First-principles data

r2SCAN+D3(BJ) run on beryllium sulphide (P-3m1) finished: V/N = 15.6 A^3/atom
r2SCAN+rVV10 run on WHfTe4 (Cm) finished: V/N = 27.1 A^3/atom
BEEF-vdW run on MnIr3Ga4 (Im-3m) (remark: not the ground state) finished: V/N = 14.1 A^3/atom
PET-OMat-S (machine-learned potential) run on Ni5Cu7 (P3m1), +2.4% (0001) biaxial strain finished: V/N = 11.7 A^3/atom
PBEsol run on GaInAl2N4 (C2/m) finished: V/N = 9.7 A^3/atom
MACE-MPA-0+D3(BJ) (machine-learned potential) run on CI3F (Pnma), at 4.5 GPa finished: V/N = 26.0 A^3/atom
PBEsol run on Au2In4Sn (I4mm) finished: V/N = 22.6 A^3/atom
PBEsol run on Ca2PtO4 (Cmmm) finished: V/N = 14.3 A^3/atom
PET-OMat-S (machine-learned potential) run on EuPd3B (Pm-3m) finished: V/N = 16.7 A^3/atom; vs expt.: volume 14.78 Å³/atom (diffraction)
PET-MAD-S 1.6+D3(BJ) (machine-learned potential) run on NaGaCr2O8 (C2/m), +2.4% (100) biaxial strain finished: V/N = 13.2 A^3/atom
HSE06+D3 run on krypton (Fm-3m) finished: V/N = 55.2 A^3/atom
r2SCAN run on Ru2CuAl4 (R-3m) finished: V/N = 14.2 A^3/atom
r2SCAN+rVV10 run on β-trisilicon tetranitride (P6_3/m) finished: V/N = 10.4 A^3/atom; vs expt.: volume 10.39 Å³/atom (200 K, diffraction)
HSE06 run on Rh3CuAl4 (P4/mmm) finished: V/N = 13.1 A^3/atom
MACE-MPA-0 (machine-learned potential) run on Pd4Cu3Ge (I4/mmm) finished: V/N = 14.0 A^3/atom
r2SCAN+rVV10 run on ScAg5As (P4/mmm) finished: V/N = 18.9 A^3/atom
PET-OMAD-S (machine-learned potential) run on zinc carbodiimide (I-42d) finished: V/N = 13.0 A^3/atom; vs expt.: volume 13.16 Å³/atom (293 K, diffraction)
PBEsol run on Cs4MgCdSi2 (C2/m) finished: V/N = 39.3 A^3/atom
PBEsol run on Ti2MnPt2CuIn2 (P-4m2) finished: V/N = 15.5 A^3/atom
PBEsol run on MgHg4S5 (P3m1) finished: V/N = 24.9 A^3/atom
SevenNet-l3i5 (machine-learned potential) run on BaYMn4P4 (P4/mmm), pressure: 3 GPa finished: V/N = 16.0 A^3/atom
r2SCAN run on SmPd3B (Pm-3m) finished: V/N = 16.4 A^3/atom; vs expt.: volume 14.36 Å³/atom (diffraction)
PET-MAD-S 1.6 (machine-learned potential) run on CuIn3 (P6_3/mmc) finished: V/N = 22.5 A^3/atom
vdW-DF2 run on Cr5W2 (I4/mmm) finished: V/N = 13.7 A^3/atom
r2SCAN+rVV10 run on Cr2OSBr2 (Pmmn) finished: V/N = 20.2 A^3/atom
PBEsol run on Ti2Co2SiGe (Pm), ordered Pm structure with 42% unlike-atom pairs finished: V/N = 13.0 A^3/atom
rMS-RPBEl run on SnAu2GeP4 (I-42m) finished: V/N = 22.1 A^3/atom
r2SCAN run on Ti5In4Ga (P4/mmm), +1.5% [110] uniaxial strain finished: V/N = 18.4 A^3/atom
GAM run on Mg2HfZrRh2Ga2 (P-4m2) finished: V/N = 17.5 A^3/atom
PBEsol run on BaAgAlF6 (P312), pressure: 1.5 GPa finished: V/N = 15.8 A^3/atom
MACE-MPA-0 (machine-learned potential) run on Fe2Pt3Ni2 (R3m) finished: V/N = 13.6 A^3/atom
r2SCAN run on Sn2GeSi (P-6m2) finished: V/N = 27.9 A^3/atom